Computed values

Task: estimate the r2SCAN result for zirconium tantalum nickel silicide (ZrTaNiSi3) in No. 38 (remark: without LO-TO splitting).
Answer: highest-frequency Γ mode without LO–TO splitting 393 cm-1

Q: What does HSE06 give for potassium rubidium palladium hydride (KRb3Pd2H4) in No. 38 (-2.4% uniaxial strain along [010], other dimensions held) (remark: without LO-TO splitting)?
A: The highest-frequency Γ mode without LO–TO splitting is 1646 cm-1.

Task: estimate the PBEsol result for cesium silver gold telluride (Cs2AgAuTe2) in No. 187 (+1% uniaxial strain along [0001], other dimensions held) (remark: without LO-TO splitting).
Answer: highest-frequency Γ mode without LO–TO splitting 144 cm-1

Task: estimate the PET-OMAD-S (machine-learned potential) result for AlGa6P3Sb4 in No. 160 (remark: without LO-TO splitting).
Answer: highest-frequency Γ mode without LO–TO splitting 349 cm-1

Q: What does PBEsol give for intermetallic LiSr2CuBi2 in No. 187 (remark: without LO-TO splitting)?
A: The highest-frequency Γ mode without LO–TO splitting is 385 cm-1.

Task: estimate the PET-OMat-S (machine-learned potential) result for 9R-RuBaO3 (-1.2% uniaxial strain along [11-20]) (remark: without LO-TO splitting).
Answer: highest-frequency Γ mode without LO–TO splitting 590 cm-1
In experiments on unstrained RuBaO3 (9-layer polytype, R-3m), the highest zone-centre phonon is 625 cm⁻¹ (single crystal, 300 K, Raman scattering).

Q: What does PBEsol give for lithium barium tin oxide (Li2BaSnO4) in No. 121 (remark: without LO-TO splitting)?
A: The highest-frequency Γ mode without LO–TO splitting is 618 cm-1.

Q: What does r2SCAN give for silver zinc indium selenide (AgZn2InSe4) in No. 121 (-3% biaxial strain in the (001) plane) (remark: without LO-TO splitting)?
A: The highest-frequency Γ mode without LO–TO splitting is 227 cm-1.

Q: What does PBEsol give for intermetallic NiAg2In4 in No. 166 (remark: without LO-TO splitting)?
A: The highest-frequency Γ mode without LO–TO splitting is 221 cm-1.

Task: estimate the PBEsol result for La2Au4ZnGaIn2 in C222 (remark: without LO-TO splitting).
Answer: highest-frequency Γ mode without LO–TO splitting 183 cm-1

Q: What does r2SCAN+D3(BJ) give for PSF3 in Pmn21 (at 1.5 GPa) (remark: without LO-TO splitting)?
A: The highest-frequency Γ mode without LO–TO splitting is 957 cm-1.

Task: estimate the Stillinger-Weber (force field) result for zinc sulfide (ZnS) in No. 156 (-1.5% biaxial strain in the (10-10) plane) (remark: without LO-TO splitting).
Answer: highest-frequency Γ mode without LO–TO splitting 479 cm-1
In the lab, unstrained ZnS (F-43m) shows a highest zone-centre phonon of 277 cm⁻¹ (Raman scattering at room temperature).

Q: What does PBEsol give for Sr2CdS3 in Immm (remark: without LO-TO splitting)?
A: The highest-frequency Γ mode without LO–TO splitting is 257 cm-1.

Task: estimate the PBEsol result for lanthanum scandium sulfide (La3ScS4) in No. 65 (remark: without LO-TO splitting).
Answer: highest-frequency Γ mode without LO–TO splitting 305 cm-1

Task: estimate the r2SCAN result for silver copper indium sulfide (AgCuIn2S4) in No. 82 (remark: without LO-TO splitting).
Answer: highest-frequency Γ mode without LO–TO splitting 319 cm-1

Q: What does r2SCAN give for magnesium cadmium zinc sulfide (Mg2CdZnS4) in No. 8 (remark: without LO-TO splitting)?
A: The highest-frequency Γ mode without LO–TO splitting is 362 cm-1.